Crystal  Space group  Case  lab value  Method  Remark  Result
Cd7HgTe8  P3m1  -  -  PBEsol  without LO-TO splitting  maximum zone-center phonon frequency (no LO-TO splitting) 161 1/cm
SrSc₂SnO₆  R3  pressure: 4 GPa  -  r²SCAN  -  cell parameter a 5.489 Å; unit cell dimension c 14.46 Å; volumetric mass density 5.178 g/cm3; average nearest-neighbor distance ⟨dNN⟩ 2.078 Å; average nearest-neighbor distance at the 6-coordinate Sc site 2.115 Å
SrCdSi  P6₃/mmc  -  -  HSE06  -  elastic stiffness c44 32.19 GPa; ν (Hill average) 0.191; aggregate compressional wave velocity VP 4.433 km s⁻¹; isotropic aggregate VS 2.739 km s⁻¹; elastic Debye temperature θD 301.0 K
Ba₂Cd₂Au₄ZnHg  C222  -  -  LDA  -  theoretical band gap 0.00 eV
pyrite TiO₂  -  -  TiO2 (P42/mnm): volume 10.41 Å³/atom (diffraction)  GFN1-xTB (tight binding)  -  volume 8.6 Å³ per atom
BeCdHgS3  Cm  -  -  r²SCAN  without LO-TO splitting  maximum zone-center phonon frequency (no LO-TO splitting) 538 1/cm
Mg₂SnGeS₆  R3  -  -  PBEsol  -  theoretical band gap 1.07 eV
wolframite-type InVO4  P2/c  -  -  r²SCAN  -  theoretical band gap 1.99 eV
Sc₄Se₃S  Pm3̄m  -  -  PBEsol+SOC  doubtful: the k-mesh, or the interpolation on it, may be too coarse  density of electronic states g(E) within roughly 0.2 eV on either side of the Fermi level 0.588 states/eV per atom
Ga2S3  C2/m  -  Ga2S3 (Cc): highest zone-centre phonon 407 cm⁻¹ (powder, Raman scattering)  r2SCAN+D3(BJ)  without LO-TO splitting  maximum zone-center phonon frequency (no LO-TO splitting) 416 1/cm
SrAgBi  P6₃/mmc  -  -  SCAN  -  E_f -0.73 eV/atom
V3GaC2  P63/mmc  -  -  PBEsol  -  B0 219 GPa
MgZn₃TeS₂Se  Amm2  -  -  HSE06  -  directionally averaged hole effective mass (harmonic mean) 0.433 mₑ; G_VRH 25.26 GPa; E_VRH 66.11 GPa; maximum zone-centre phonon frequency ω_max of the modelled cell 365.8 1/cm; mixing enthalpy with respect to Amm2 MgZn₃S₃Se and Amm2 MgZn₃Te₃Se 57.52 meV per atom; ν (Hill average) 0.309
RbKAu₄P₂  I4̄  -  -  evGW0@r2SCAN  -  theoretical band gap 0.89 eV
Ta3NbS8  R-3m  -  -  rVV10  without LO-TO splitting  maximum zone-center phonon frequency (no LO-TO splitting) 360 1/cm
Zn4Se2STe  I-42m  -  -  r²SCAN  -  relative permittivity εr (electronic contribution, averaged over directions) 6.586; directionally averaged long-wavelength refractive index 2.566
NbCuZn₂  P4/mmm  -  -  PBEsol  -  theoretical band gap 0.00 eV
W₃Si₂Ge₄  C2  -  -  SevenNet-0 (machine-learned potential)  -  maximum zone-centre phonon frequency ω_max of the modelled cell 288.9 1/cm; mixing enthalpy with respect to P6222 WSi₂ and P6222 WGe₂ -1.285 meV per atom
MgLu₃N  Pm3̄m  -  -  TM  -  density of electronic states g(E) within roughly 0.2 eV on either side of the Fermi level 1.037 states/eV per atom
MnFeInGa  Pmmm  -  -  LAK  -  density of electronic states g(E) within roughly 0.2 eV on either side of the Fermi level 0.373 states/eV per atom; Fermi-surface average of vF 6.325 10⁵ m/s; spin polarisation near the Fermi level -21.50 %; largest atomic spin magnetic moment 3.668 μ_B
ZrO  P6̄2m  in the TiO lattice  -  BLYP  -  density of electronic states g(E) within roughly 0.2 eV on either side of the Fermi level 0.052 states/eV per atom
CsSnH  Ama2  -  -  AM05  -  isotropic aggregate VS 1.226 km s⁻¹; elastic Debye temperature θD 125.2 K
B2 NiMn  -  -  volume 13.23 Å³/atom (diffraction)  HISS  -  volume 13.0 Å³ per atom
AgInSnTe2Se2  P1  -  -  HSE06  -  theoretical band gap 1.37 eV